BaAl2HfO6 (P4/mmm) by PBE -> volume 10.7 Å³/atom
BaO3Ta (P63/mmc, hexagonal) by PBEsol -> volume 14.4 Å³/atom
As2GaIn2N (P3m1, trigonal), at 4.5 GPa by r2SCAN+rVV10 -> volume 21.0 Å³/atom
Ge2IrNiRu2 (P-4m2, tetragonal) by PBE -> volume 14.2 Å³/atom
B1 MgO, -1.5% uniaxial strain along [110] by CHGNet 0.3.0 (machine-learned potential) -> volume 9.6 Å³/atom [experiment: unstrained MgO (Fm-3m): volume 9.35 Å³/atom (300 K, diffraction)]
MgPbS5Zn3 (R3m, rhombohedral) by PET-MAD-S 1.6 (machine-learned potential) -> volume 22.6 Å³/atom
CuS2Sb (R3m, rhombohedral) by LDA -> volume 21.0 Å³/atom [experiment: CuS2Sb (Pnma): volume 20.70 Å³/atom (diffraction)]
GaInPSb (R3m, rhombohedral) by MACE-MPA-0 (machine-learned potential) -> volume 28.7 Å³/atom
Ca2F8PbSn (P4mm, tetragonal) by PBE+D3(BJ) -> volume 15.4 Å³/atom
Ge2NiPd (Pmn21, orthorhombic) by r2SCAN -> volume 14.8 Å³/atom
GeO8Si2W (Pm, monoclinic) by PET-OMAD-S (machine-learned potential) -> volume 9.0 Å³/atom
PtWSe2Te2 (Pm) by rev-vdW-DF2 -> volume 23.9 Å³/atom